formula; space group; case; functional; theoretical bandgap [eV]; experimental value
Cd4Mg3S2Se5; R3m; +2.4% biaxial strain in the (11-20) plane; PBEsol+D3; 0.00; -
Ir₂Ni; C2/m, monoclinic; -; PBEsol+DMFT; 0.00; -
V₂WSi₆; C222, orthorhombic; ε_[001] = +1%, uniaxial; rMS-RPBEl; 0.00; -
CuGa4MnSe8; R3m; +4.5% biaxial strain in the (0001) plane; HSE06; 0.00; -
CsAuS2; Cmcm; -; DD-r²SCANH; 2.84; -
ZrSe2; R-3m; on the lattice of TiSe2; TPSS; 0.00; unstrained ZrSe2 (C6 (CdI2 type), P-3m1): optical gap = 1.2 eV (298 K)
TaCu; P2₁/m, monoclinic; -; r²SCAN; 0.00; -
TaPt2S3Se3; Cm; -; HSE06+D3(BJ); 0.00; -
CoGe; P6₃/mmc, hexagonal; -; TASK; 0.00; CoGe (P213): band gap = 0 eV (metallic, no gap)
RbClF; I4/mmm, tetragonal; -; TPSS; 3.43; -
Au₂CuPd₇Sn₂; Cm, monoclinic; -; HSE06; 0.00; -
K2NiF4-type Ca₂SiO₄; I4/mmm, tetragonal; -; B3LYP; 6.52; -
Ba₂SrAl₂SnSe₉; P-3m1, trigonal; -; HSE06; 0.00; -
ZrTiV₃Fe; R3m, rhombohedral; -; HSE03; 0.00; -
SrRuFeO₆; P-31c, trigonal; (0001)-plane biaxial strain: -4.5%; PBEsol+DMFT; 0.48; -
CaCoF₅; Immm, orthorhombic; -; HSE06; 4.40; -
Rb₃TaTe₄; I-43m, cubic; -; DSH; 2.74; -
ScPt₃Ge; P4mm, tetragonal; -; PBEsol+SOC; 0.00; -
CdF₂; -; two-dimensional structure; HSE06@PBE; 5.88; -
ZnSiO₃; R32, rhombohedral; -; HSE06@PBE; 5.27; -
Zn₄HgSeTe₄; P1, triclinic; (001)-plane biaxial strain: +2.4%; MGGAC; 1.80; -
Mg₃Y₄Ag; P4/mmm, tetragonal; in the Mg₃La₄Ag lattice; HSEsol; 0.00; -
rhombohedral BN; -; +1.5% shear deformation between [1-100] and [11-20]; SCAN; 4.52; unstrained BN (3-layer polytype, R3m): optical gap = 5.95 eV (8 K, micro-photoluminescence)
VPO₅; P4₂/mbc, tetragonal; ε_[001] = +1%, uniaxial; evGW0@r²SCAN; 4.41; -